DFT results

Calculations on MoVB2 (No. 109) with PBE yield a density of 7.171 g/cm3, a mean NN distance of 2.057 angstrom, a length of lattice vector a of 3.066 angstrom, a c lattice constant of 16.61 angstrom and an average V-site bond length (7 nearest neighbors) of 2.299 angstrom.
With r2SCAN, we obtain for TaAg (Cmmm) a density of 13.69 g/cm3, a mean NN distance of 2.740 angstrom, a length of lattice vector a of 3.184 angstrom, a b lattice parameter of 4.460 angstrom, a c lattice constant of 4.934 angstrom and an average Ta-site bond length (14 nearest neighbors) of 3.027 angstrom.
Calculations on ScTaInC (No. 156) (ordered P3m1 structure with 17% unlike-atom pairs) with PBEsol yield a density of 8.935 g/cm3, a mean NN distance of 2.417 angstrom, a length of lattice vector a of 3.211 angstrom and a c lattice constant of 29.37 angstrom.
Calculations on Fe2GeS4 (iron thiogermanate) (No. 227) ((001) in-plane biaxial strain of -0.8%) with PBEsol yield a density of 4.702 g/cm3, a mean NN distance of 2.257 angstrom, a shortest bond length from S to its first coordination sphere of 2.238 angstrom, a longest S–X distance (X = first-shell neighbor) of 2.374 angstrom and a lattice strain Δd/d0 of the (001) planes of 0.765 %.
With PBE, we obtain for Pt3CoSi4 (Pm) a density of 10.91 g/cm3, a mean NN distance of 2.372 angstrom, a length of lattice vector a of 5.454 angstrom, a b lattice parameter of 3.539 angstrom, a c lattice constant of 5.964 angstrom and a β (conventional cell) of 90.42 degrees.
With PBEsol, we obtain for Sn (elemental tin) (No. 139) a density of 5.328 g/cm3, a mean NN distance of 2.824 angstrom, a length of lattice vector a of 7.996 angstrom, a c lattice constant of 4.630 angstrom and an average Sn-site bond length (4 nearest neighbors) of 2.839 angstrom. When Sn (white tin, I41/amd) is measured, the density is 7.3 g/cm³ (293 K).
Calculations on LiAlO2 (lithium metaaluminate) (No. 166) with LDA yield a density of 2.875 g/cm3, a mean NN distance of 1.780 angstrom, a length of lattice vector a of 2.848 angstrom, a c lattice constant of 16.27 angstrom and an average Li-site bond length (2 nearest neighbors) of 1.736 angstrom. In the lab, it shows a density of 3.401 g/cm³ (α) and a = 2.8, c = 14.216 Å (powder, X-ray diffraction).
With PBEsol, we obtain for Sn2CO (No. 166) a density of 7.613 g/cm3, a mean NN distance of 2.416 angstrom, a length of lattice vector a of 3.456 angstrom, a c lattice constant of 16.79 angstrom and an average Sn-site bond length (6 nearest neighbors) of 2.438 angstrom.
Calculations on Rb4ZnHgCl8 (No. 6) with r2SCAN yield a density of 3.280 g/cm3, a mean NN distance of 2.642 angstrom, a length of lattice vector a of 7.139 angstrom, a b lattice parameter of 7.227 angstrom, a c lattice constant of 9.291 angstrom and a β (conventional cell) of 109.7 degrees.
Calculations on LiNd2AgP4 (No. 115) with PBE yield a density of 5.762 g/cm3, a mean NN distance of 2.699 angstrom, a length of lattice vector a of 3.830 angstrom, a c lattice constant of 10.36 angstrom and an average P-site bond length (8 nearest neighbors) of 2.808 angstrom.
Calculations on FeB (Cmcm) with PBE yield a density of 6.916 g/cm3, a mean NN distance of 1.971 angstrom, a length of lattice vector a of 2.890 angstrom, a b lattice parameter of 7.516 angstrom, a c lattice constant of 2.947 angstrom and an average Fe-site bond length (7 nearest neighbors) of 2.144 angstrom. When it is measured, a = 2.951, b = 7.564, c = 2.953 Å (powder, X-ray diffraction, on the paper's own axes). When FeB (Pnma) is measured, the density is 6.75 g/cm³.
With PBE, we obtain for PdIn2Cu3Sn2 (Pm) a density of 8.194 g/cm3, a mean NN distance of 2.705 angstrom, a length of lattice vector a of 5.210 angstrom, a b lattice parameter of 4.319 angstrom, a c lattice constant of 7.070 angstrom and a β (conventional cell) of 103.3 degrees.
With PBEsol, we obtain for Ni3SO6 (R3) (remark: not the ground state) a density of 5.607 g/cm3, a mean NN distance of 1.787 angstrom, a length of lattice vector a of 4.873 angstrom, a c lattice constant of 13.14 angstrom and an average S-site bond length (6 nearest neighbors) of 1.717 angstrom.
With PBE, we obtain for beta-pyrochlore CsW2O6 a density of 6.995 g/cm3, a mean NN distance of 2.094 angstrom, a length of lattice vector a of 10.43 angstrom and an average W-site bond length (6 nearest neighbors) of 1.944 angstrom. In the lab, it shows a = 10.321 Å (single crystal, 250 K, synchrotron single-crystal X-ray diffraction).
With PBEsol, we obtain for ordered Ta0.5Nb0.5Al3 (No. 123) a density of 5.791 g/cm3, a mean NN distance of 2.801 angstrom, a length of lattice vector a of 3.968 angstrom, a c lattice constant of 7.934 angstrom and an average Al-site bond length (12 nearest neighbors) of 2.806 angstrom.
With PBE, we obtain for D03 Mn3Ge (remark: doubtful) a density of 8.257 g/cm3, a mean NN distance of 2.494 angstrom, a length of lattice vector a of 5.759 angstrom and a shortest Mn–X distance (X any atom) of 2.494 angstrom.
Calculations on ZrTaGe2 (No. 71) with PBE yield a density of 9.559 g/cm3, a mean NN distance of 2.694 angstrom, a length of lattice vector a of 3.797 angstrom, a b lattice parameter of 4.954 angstrom, a c lattice constant of 7.710 angstrom and an average Ta-site bond length (10 nearest neighbors) of 2.953 angstrom.
Calculations on ordered Ga0.5Al0.5N (No. 156) (ordered P3m1 structure with 33% unlike-atom pairs) with PBEsol yield a density of 4.743 g/cm3, a mean NN distance of 1.910 angstrom, a length of lattice vector a of 3.147 angstrom and a c lattice constant of 15.28 angstrom.
With PBE, we obtain for Sr2ZrSi2O8 (P4bm) a density of 3.856 g/cm3, a mean NN distance of 1.825 angstrom, a length of lattice vector a of 8.730 angstrom, a c lattice constant of 5.093 angstrom and a mean first-shell distance ⟨R⟩ for the Zr site of 1.851 angstrom.
With PBEsol, we obtain for Ge3Bi2Se3Te3 (C2/m) a density of 6.899 g/cm3, a mean NN distance of 2.824 angstrom, a length of lattice vector a of 13.20 angstrom, a b lattice parameter of 5.812 angstrom, a c lattice constant of 8.400 angstrom and a β (conventional cell) of 110.4 degrees.
With PBE+D3(BJ), we obtain for ordered AlSe0.5S0.5 (No. 187) a density of 2.985 g/cm3 and a mean NN distance of 2.384 angstrom.
Calculations on HfMo2N3 (No. 164) with r2SCAN yield a density of 10.78 g/cm3, a mean NN distance of 2.186 angstrom, a length of lattice vector a of 3.082 angstrom, a c lattice constant of 7.726 angstrom and an average Mo-site bond length (6 nearest neighbors) of 2.206 angstrom.
With PBE, we obtain for Li2NbTaO6 (No. 146) a density of 5.541 g/cm3, a mean NN distance of 1.960 angstrom, a length of lattice vector a of 5.250 angstrom, a c lattice constant of 14.45 angstrom and an average Ta-site bond length (6 nearest neighbors) of 2.018 angstrom.
With LDA, we obtain for Ga2O3 (gallia) (No. 9) a density of 4.796 g/cm3, a mean NN distance of 1.835 angstrom, a length of lattice vector a of 9.463 angstrom, a b lattice parameter of 5.833 angstrom, a c lattice constant of 5.202 angstrom and a β (conventional cell) of 115.3 degrees. As measured, Ga2O3 (α (corundum type), R-3c) has a density of 6.4762 g/cm³ (297 K, X-ray density).